Computed values

When rutile OsO$_{2}$ (100) (4.5-Å-thick slab) is calculated with DFT (PBEsol), the work function is 5.33 eV. We ran HSEsol on the (11$\bar{2}$0) surface of akimotoite (MgSiO$_{3}$) (4.7-Å-thick slab) and found that its ionization potential is 7.82 eV. When Si substituting for In (site 3 of 3) in In3Ga3PAs5 [R3] (1 in 12) is calculated with DFT (PBEsol), the lattice constant a is 7.116 Å, the lattice constant c is 20.29 Å, the mean distance from the doped site to its 4 nearest neighbours is 2.384 Å and the change in volume per atom is -0.874 %. When MnFe$_{2}$Ni$_{3}$ (110) [No. 47] (6.1-Å-thick slab) is calculated with PET-OMat-S (machine-learned potential), the surface energy is 2.04 J/m². When Ti substituting for Sc (site 2 of 2) in YSc2InN4 [I-4m2] (25% Ti) is calculated with DFT-LDA (remark: doubtful), the net spin moment of the cell is 0.000 μB and the largest spin moment on one atom is 0.000 μB. We ran DFT (PBE) on Fe$_{2}$CoO$_{3}$ (001) [No. 139] (19.0-Å-thick slab) (remark: doubtful: it includes the strain energy of another functional's geometry) and found that its surface energy is 0.53 J/m². We ran HSE06@PBE on N replacing O (next to 2 Hf) in HfZrO$_{4}$ [No. 115] (1/16 substitution) and found that its computed widest gap near the Fermi level is 3.136 eV, its computed gap between filled and empty levels is 1.677 eV, its net spin moment of the cell is 1 μB and its largest spin moment on one atom is 0.231 μB. We ran HSE06+D3(BJ)-ATM on a neutral Zn-on-Ge antisite defect (site 2 of 2) in MgZnGe$_{4}$O$_{10}$ [No. 38] (supercell size: 48 atoms) and found that its computed widest gap near the Fermi level is 2.851 eV, its computed gap between filled and empty levels is 0.249 eV, its net spin moment of the cell is 2 μB and its largest spin moment on one atom is 0.388 μB. We ran DFT-LDA on Sn$_{3}$SiGe$_{2}$C$_{2}$ [No. 156] and found that its computed band gap is 0.00 eV. We ran DFT (PBEsol) on Si replacing P (next to 4 Nb and 2 Ta) in Ta$_{2}$Nb$_{2}$AsP$_{3}$ [No. 5] (with 8.33% silicon) and found that its density of states within about 0.4 eV of the Fermi level is 0.262 states/eV per atom. Experimentally, GeSe (orthorhombic (GeS-type, Pnma)) has an ionisation energy of 5.47 eV (photoemission). We ran r2SCAN meta-GGA on a two-dimensional crystal of alpha-GeSe [No. 62] (thickness of 2 layers) and found that its ionization potential is 4.69 eV. When Cd$_{2}$Zn$_{4}$S$_{3}$Te$_{2}$Se [No. 8] is calculated with MACE-MPA-0 (machine-learned potential), the energy of formation is -0.58 eV per atom. We ran DFT-LDA on SrLaCuO$_{4}$ (100) [No. 107] (3.8-Å-thick slab) (remark: doubtful: the gap is so narrow that the bands may be crossed or inverted) and found that its computed band gap is 0.04 eV. We ran DFT (PBEsol) on Sb replacing Zn (site 1 of 3) in CdZn$_{3}$Se$_{3}$Te [No. 8] (with 8.33% antimony) (remark: doubtful) and found that its net spin moment of the cell is 0.407 μB and its largest spin moment on one atom is 0.094 μB. We ran HSE06@PBE on the (11-20) surface of PbCdSeTe [R3m] (4.4 Å film) and found that its electron affinity is 2.98 eV. We ran PET-OMat-S (machine-learned potential) on RuCoNi (001) [No. 11] (12.3-Å-thick slab) and found that its surface energy is 2.29 J/m².